DFT results

In₄AlN₃As₂ (R3m, No. 160) (lattice parameters set to In₄AlN₃P₂ values) was studied in PBE, where its average nearest-neighbour interatomic distance equals 2.210 angstrom and its As-site bond length averaged over the 4 nearest neighbours equals 2.535 angstrom.
Hf3Si3N8 (P-6) was studied in PBE, where its calculated minimum direct band gap equals 2.458 eV.
Within r2SCAN, strontium zirconium oxide (SrZrO₃) (Pnma, No. 62) (-3% uniaxial deformation along [010]) is found to have a mean atomic volume of 13.7 Å³ per atom. Experiment gives unstrained SrZrO3 (Pnma) a volume of 13.79 Å³/atom (diffraction).
Within SCAN, tin silicide (SnSi₅) (P3̄m1, No. 164) (lattice parameters set to GeSi₅ values) is found to have a calculated band gap E_g of 0.00 eV.
Within r2SCAN, Y2InAl2N5 (R3m) is found to have a calculated band gap E_g of 1.06 eV.
Within PBE+D3(BJ), BVCSi (R3m, No. 160) is found to have a density ρ of 4.675 g cm⁻³, an average nearest-neighbour interatomic distance of 1.850 angstrom, a lattice parameter a of 2.728 angstrom, a c lattice constant of 16.84 angstrom and a Si-site bond length averaged over the 13 nearest neighbours of 2.510 angstrom.
Within PBE+U, manganese iron nickel oxide (MnFeNi₄O₈) (F4̄3m, No. 216) is found to have a total magnetic moment per atom of 1.07 Bohr magnetons per atom.
calcium copper iron oxide (Ca₂CuFeO₄) (P4/mmm, No. 123) (biaxially strained by +1.2% in the (001) plane) was studied in PBEsol, where its mean atomic volume equals 11.8 Å³ per atom.
Within PBE0@PBE, KSrCO₃F (P6̄m2, No. 187) (biaxially strained by +1% in the (112̄0) plane) is found to have a calculated band gap E_g of 6.56 eV. Experiment gives unstrained KSrCO3F (P-6m2) an optical gap of 6.36 eV (single crystal, UV transmission cut-off wavelength).
Within vdW-DF-cx, LaIr₃ intermetallic (R3̄m, No. 166) (at 16 GPa) is found to have a mean atomic volume of 17.1 Å³ per atom.
lead titanium oxide (PbTiO₃) (Amm2, No. 38) was studied in LDA, where its mean atomic volume equals 12.0 Å³ per atom. In experiments on PbTiO3 (P4mm), the volume is 12.62 Å³/atom (298 K, diffraction).
vanadium tantalum niobium oxide (V₂TaNbO₈) (Pm, No. 6) (spin polarization neglected) was studied in LDA, where its lattice parameter a equals 4.654 angstrom, its lattice parameter b equals 2.876 angstrom, its c lattice constant equals 9.384 angstrom, its density ρ equals 6.659 g cm⁻³ and its average nearest-neighbour interatomic distance equals 1.925 angstrom.
magnesium zinc oxide (Mg₃Zn₅O₈) (Pm, No. 6) (-2% uniaxial deformation along [001]) was studied in LDA, where its electron effective mass m* equals 0.24 m₀.
Mg2CdZn3Te6 (P3m1) was studied in MACE-MPA-0 (machine-learned potential), where its elastic constant C44 equals 13.21 GPa.
Within PBEsol, KAlRu2O6 (Imm2) (+1% biaxial strain in the (001) plane) is found to have an E_strain of 1.785 meV per atom and an avg. in-plane stress (+ = tension) of 2.849 GPa.
HgPbSTe (R3m) was studied in optB86b-vdW (remark: doubtful: it includes the strain energy of another functional's geometry), where its E_form equals -0.25 eV per atom.